r2SCAN+U predicts that U(PO4)Cl in Cmcm (remark: without LO-TO splitting) has an ω_max(Γ) of 1092 1/cm. r2SCAN gives Ca2LaVN4 in Pmn21 (remark: without LO-TO splitting) an ω_max(Γ) of 793 1/cm. r2SCAN+rVV10 gives vanadium ditelluride in C2/m (remark: has imaginary modes; without LO-TO splitting) an ω_max(Γ) of 275 1/cm. r2SCAN predicts that Ti6O in P-31c (remark: without LO-TO splitting) has an ω_max(Γ) of 511 1/cm. r2SCAN+rVV10 gives MgZnTe2 in Pmc21 (remark: without LO-TO splitting) an ω_max(Γ) of 265 1/cm. r2SCAN+U gives Y3VO5(OH)3 in P21/m (remark: without LO-TO splitting) an ω_max(Γ) of 3758 1/cm. r2SCAN+rVV10 gives In2Te2S in I41md (remark: without LO-TO splitting) an ω_max(Γ) of 336 1/cm. r2SCAN+rVV10 gives TlSbTe2 in R-3m (remark: without LO-TO splitting) an ω_max(Γ) of 136 1/cm. r2SCAN gives B20 manganese monosilicide (remark: without LO-TO splitting) an ω_max(Γ) of 447 1/cm. When it is measured, the highest zone-centre phonon is 452 cm⁻¹ (single crystal, 17 K, Raman scattering). r2SCAN+rVV10 gives Ge2P2S6 in Pc (remark: without LO-TO splitting) an ω_max(Γ) of 617 1/cm. r2SCAN gives zinc orthotellurate in R3 (remark: without LO-TO splitting) an ω_max(Γ) of 697 1/cm. r2SCAN+rVV10 predicts that chalcopyrite copper gallium telluride in I-42d (remark: without LO-TO splitting) has an ω_max(Γ) of 210 1/cm. r2SCAN predicts that TbNiGa2 in Cmcm (remark: without LO-TO splitting) has an ω_max(Γ) of 233 1/cm. r2SCAN gives Bi14O16(SeO4)5 in C2 (remark: without LO-TO splitting) an ω_max(Γ) of 869 1/cm. r2SCAN predicts that ruthenium dioxide in Pa-3 (remark: without LO-TO splitting) has an ω_max(Γ) of 620 1/cm. In experiments on RuO2 (rutile, P42/mnm), the highest zone-centre phonon is 716 cm⁻¹ (single crystal, B2g, highest of Raman-active modes only, Raman scattering). r2SCAN gives Tb2Ti2O5S2 in I4/mmm (remark: without LO-TO splitting) an ω_max(Γ) of 884 1/cm. r2SCAN predicts that RbZn(SO4)Cl in P21/c (remark: without LO-TO splitting) has an ω_max(Γ) of 1242 1/cm. r2SCAN+rVV10 predicts that BaAuScTe3 in P21/m (remark: has imaginary modes; without LO-TO splitting) has an ω_max(Γ) of 231 1/cm. r2SCAN gives GaMo4Te4Se4 in F-43m (remark: has imaginary modes; without LO-TO splitting) an ω_max(Γ) of 328 1/cm. r2SCAN+U gives groutite (manganese oxyhydroxide) (remark: without LO-TO splitting) an ω_max(Γ) of 2891 1/cm. Experimentally, MnO(OH) (gamma-MnO(OH), P21/c) has a highest zone-centre phonon of 2650 cm⁻¹ (powder, FTIR). r2SCAN predicts that Li3BP2O8 in P-1 (remark: without LO-TO splitting) has an ω_max(Γ) of 1206 1/cm. r2SCAN+rVV10 predicts that CdSb2 in I4122 (remark: without LO-TO splitting) has an ω_max(Γ) of 180 1/cm. r2SCAN gives LaBiO2Te in I4mm (remark: without LO-TO splitting) an ω_max(Γ) of 408 1/cm. r2SCAN+rVV10 predicts that AuSb2H4F16 in P-1 (remark: without LO-TO splitting) has an ω_max(Γ) of 3263 1/cm. r2SCAN+U predicts that NiCoGeO4 in Imma (remark: without LO-TO splitting) has an ω_max(Γ) of 749 1/cm. r2SCAN gives CdBeSe2 in Pmn21 (remark: without LO-TO splitting) an ω_max(Γ) of 513 1/cm. r2SCAN gives RuB2 in Pmmn (remark: without LO-TO splitting) an ω_max(Γ) of 829 1/cm. r2SCAN+U gives RbFe(SeO3)(SeO4) in R-3m (remark: has imaginary modes; without LO-TO splitting) an ω_max(Γ) of 972 1/cm. r2SCAN predicts that α-BaHf(PO4)2 (remark: without LO-TO splitting) has an ω_max(Γ) of 1197 1/cm. r2SCAN gives Ag2BO2F in Cmcm (remark: has imaginary modes; without LO-TO splitting) an ω_max(Γ) of 1395 1/cm. r2SCAN gives YAgS2 in Pnma (remark: without LO-TO splitting) an ω_max(Γ) of 347 1/cm. r2SCAN predicts that Y2ScN3 in Immm (remark: has imaginary modes; without LO-TO splitting) has an ω_max(Γ) of 537 1/cm.